DFT results

According to r2SCAN, TaVS5 (I4mm) has a theoretical density of 2.958 g cm⁻³, a ⟨d_NN⟩ of 2.227 Å, a lattice constant a of 6.297 Å, a unit-cell parameter c of 11.11 Å and a mean V-site bond distance (CN = 5) of 2.231 Å.
According to PBEsol, NaBBr4 (Cmcm) has a mean atomic volume of 30.2 Å^3/atom.
According to MACE-MPA-0 (machine-learned potential), Ge3C (P-4m2) ((110) biaxial strain, ε = -1.2%) has a mean atomic volume of 16.7 Å^3/atom.
According to PBEsol, Mo9PtCoCu (P4mm) has a mean atomic volume of 14.5 Å^3/atom.
At the PET-OMAD-S (machine-learned potential) level, polar orthorhombic ZrO2 (at 8 GPa) shows a mean atomic volume of 10.8 Å^3/atom. Experimentally, ZrO2 (Pca21) at ambient pressure has a volume of 11.28 Å³/atom (diffraction).
At the PBE level, HfSi (Fm-3m) (remark: doubtful: it includes the strain energy of another functional's geometry) shows a formation enthalpy of -0.58 eV/atom. Experimentally, HfSi (Pnma) has a formation enthalpy of -142 kJ/mol (298 K).
According to rigid-ion Morse (force field), BaSrTi2O6 (Amm2) ((010) biaxial strain, ε = +0.5%) (remark: doubtful) has an E_strain of 0.678 meV/atom and a half-trace of the in-plane stress tensor (compression negative) of 1.722 GPa.
At the PW91 level, MgSc6HfO12 (C2) (-1.5% equibiaxial strain in (001), other strain components zero) shows an electron band mass of 0.70 m_0.
According to PBEsol, zinc-blende BP (+2.4% equibiaxial strain in (110), other strain components zero) has a wavenumber of the lowest-lying optical phonon at the Brillouin zone centre (negative if imaginary) of 758.5 1/cm, a ⟨ε_∞⟩ of 9.384 and a n_avg (long-wavelength limit, mean over directions) of 3.063. As measured, unstrained BP (zincblende, F-43m) has an electronic permittivity of 8.6 and a refractive index of 3.1 (visible range).
At the r2SCAN+D3(BJ) level, Mo2SSe2Te (P2_1/m) shows a mean atomic volume of 21.5 Å^3/atom.
According to PBE+D3(BJ), As2AlB3N6 (P3m1) has a density of states within about 0.4 eV of the Fermi energy of 0.177 states/eV per atom.
At the PBEsol level, BiTe3 (R3m) shows a calculated energy gap of 0.00 eV.